## TiMnRuAl (F-43m)
PBEsol+DMFT results
largest lasting moment of a d shell in the paramagnet: 2.341 μB
largest instantaneous moment of a d shell: 2.830 μB

## La3Mn2N5 (Immm), (100) surface, 3.6 Å film
BEEF-vdW results
remark: not the ground state
net magnetic moment: 0.77 μB per atom

## YNi$_4$Sn$_6$ (I-42m, No. 121), (001) surface plane, 9.3 Å slab
r²SCAN results
work function: 4.61 eV

## La3Y2ScTe6 (P-1), S substituting for Te (next to 3 La, 1 Sc and 2 Y), 1 in 18
PBEsol results
substitution energy: -1.30 eV

## Ag$_4$Zn$_2$Al (Cmmm, No. 65), $\mathrm{Sn_{Al}}$ defect, 1 out of 4
r2SCAN+SOC results
density of states within about 0.4 eV of the Fermi level: 0.262 states/eV per atom

## InGa$_3$Te$_2$Se$_2$ (Cm, No. 8), two-dimensional (2D) nanosheet, 1L nanosheet
r2SCAN+D3(BJ) results
mean electron effective mass: 0.17 electron masses

## rhombohedral graphite (carbon), $\mathrm{Cl_{C}}$ defect, doped with 6.25% chlorine
r2SCAN+rVV10 results
remark: doubtful: the cell's symmetry or starting geometry may have kept it from a lower structure
lattice constant a: 2.454 Å
lattice constant c: 12.89 Å
mean distance from the doped site to its 3 nearest neighbours: 2.531 Å
change in volume per atom: 28.06 %

## Hf2ScPt2Ag3 (Amm2)
MACE-MPA-0 (machine-learned potential) results
transverse speed of sound in a polycrystal: 1.774 km/s
elastic Debye temperature: 220.8 K

## BaCa$_4$Mg (P4/mmm, No. 123), $\mathrm{Pb_{Mg}}$ defect, 1 out of 4
PBEsol results
substitution energy: -1.30 eV

## Ga$_3$As$_2$Sb (P-4m2, No. 115), neutral $\mathrm{As_{Sb}}$ defect, 24-atom cell, μ$_i$ = μ$_i$(pure element)
SOGGA results
formation energy: -0.48 eV

## Sr$_2$Zn$_3$Al$_4$Si (P-4m2, No. 115), neutral $\mathrm{Zn_{i}}$ defect, 30-atom cell, μ$_i$ = μ$_i$(pure element)
HSE06 results
remark: doubtful: it includes the strain energy of another functional's geometry
formation energy: 2.43 eV

## 6H-BaFeO$_3$
HSE06 results
remark: doubtful: the run may have ended in a false, metastable or unconverged electronic or spin state
formation energy: -2.00 eV per atom

## Y2PdAs2 (P63mc), (10-10) surface, 3.7 Å film
r²SCAN results
surface energy: 1.34 J/m²

## Mn$_4$GaC$_2$As (P-6m2, No. 187), (11-20) surface plane, 7.3 Å slab
HSE06 results
remark: doubtful: it includes the strain energy of another functional's geometry
surface energy: 1.32 J/m²

## Pd4S (P-421c)
PBEsol results
elastic constant C33: 232.2 GPa
elastic constant C44: 40.17 GPa
Poisson's ratio (Hill average): 0.378
longitudinal speed of sound in a polycrystal: 4.810 km/s
transverse speed of sound in a polycrystal: 2.133 km/s
elastic Debye temperature: 294.4 K

## Ca$_5$S$_4$Se (C2/m, No. 12), (100) surface plane, 11.6 Å slab
MS1 results
calculated smallest direct gap: 1.300 eV

## HgZn$_4$Te$_5$ (I-4m2, No. 119), (100) surface plane, 6.5 Å slab
HSE06 results
ionization potential: 5.52 eV

## Ag$_5$In (R32, No. 155), $\mathrm{Cd_{In}}$ defect, 1 out of 4
r²SCAN results
substitution energy: 0.02 eV

## CaHSBr (P6$_3$mc, No. 186), $\mathrm{Se_{Br}}$ defect, 1 out of 18
r²SCAN results
net spin moment of the cell: 1 μB
largest spin moment on one atom: 0.693 μB

## AuGaSe$_2$ (I-42m, No. 121), (101) surface plane, 5.1 Å slab
HISS results
remark: doubtful: it includes the strain energy of another functional's geometry
surface energy: 0.27 J/m²

## Ba$_2$ZnSn (P2$_1$/m, No. 11), $\mathrm{Ge_{Sn}}$ defect, 1 out of 8
MACE-MPA-0 (machine-learned potential) results
remark: doubtful: it relaxed to a cell whose proportions differ from the given one's by over 8%
substitution energy: 0.22 eV

## SnGe$_4$S$_2$Te$_3$ (Cm, No. 8), $\mathrm{Se_{S}}$ defect (3-fold site), 1 out of 6
HSE06 results
remark: doubtful: the cells may differ in a second way, such as a distortion that only some of them made, so their differences needn't come from the stated change
substitution energy: -0.25 eV

## In3AlP4 (I-42m), Zn substituting for In (site 1 of 2), 1 in 12
HSE06 results
calculated widest gap near the Fermi level: 2.034 eV
calculated gap between filled and empty levels: 0.000 eV
observed: In3AlP4 (alloy, P63mc): band gap = 2.05 eV (nanostructure, 300 K, cathodoluminescence)

## NbMoGe$_4$ (C2/m, No. 12), (100) surface plane, 12.5 Å slab
PBEsol results
work function: 4.22 eV